DFT results

ordered Sn0.75Si0.25O2 (P2/m, #10) by DFT-PBEsol → volume 11 Å³ per atom
HfSiO4 (P2) by DFT-PBEsol → volume 16 Å³ per atom; vs lab value: HfSiO4 (I41/amd): volume 10.73 Å³/atom (diffraction)
intermetallic LiMgAuSn (F-43m, #216) by MACE-MPA-0 (machine-learned potential) → volume 19 Å³ per atom; vs lab value: volume 16.89 Å³/atom (diffraction)
ordered InP0.5As0.5 (Pm, #6), +1% isotropic strain within the (001) plane by DFT-PBE → volume 28 Å³ per atom
silver iron titanium fluoride AgFeTi2F11 (C2/m, #12) by PBE+U → volume 14 Å³ per atom
tungsten cobalt nickel silicide WCo2Ni2Si7 (R3m, #160), -0.5% isotropic strain within the (0001) plane by DFT-PBEsol → volume 13 Å³ per atom
RbNbO3 (Pm-3m) by DFT-PBE → volume 13 Å³ per atom; vs lab value: RbNbO3 (P-1): volume 17.24 Å³/atom (diffraction)
intermetallic TaCu (C2/m, #12), -1.5% strain applied along the [100] axis by PET-OMat-S (machine-learned potential) → volume 15 Å³ per atom
titanium (P6/mmm, #191) by SCAN → volume 17 Å³ per atom; vs lab value: Ti (P63/mmc): volume 17.66 Å³/atom (diffraction)
rocksalt lithium fluoride by DFT (LDA) → volume 7 Å³ per atom; vs lab value: volume 8.17 Å³/atom (diffraction)
ordered ZnS0.8Te0.2 (I-4m2, #119) by PET-OMAD-S (machine-learned potential) → volume 21 Å³ per atom
tungsten triselenide (P4/nmm, #129) by DFT-PBEsol → volume 33 Å³ per atom
intermetallic WMoIr3Al7 (P312, #149) by DFT-PBE → volume 15 Å³ per atom
Ta2W3Ge2Si8 (Fmm2, #42), +3% isotropic strain within the (001) plane by DFT-r2SCAN → volume 15 Å³ per atom
clinopyroxene calcium magnesium metasilicate by MACE-MPA-0+D3(BJ) (machine-learned potential) → volume 11 Å³ per atom; vs lab value: volume 10.96 Å³/atom (297 K, diffraction)
Nb2Ti2CN (Pm) by MACE-MPA-0 (machine-learned potential) → volume 13 Å³ per atom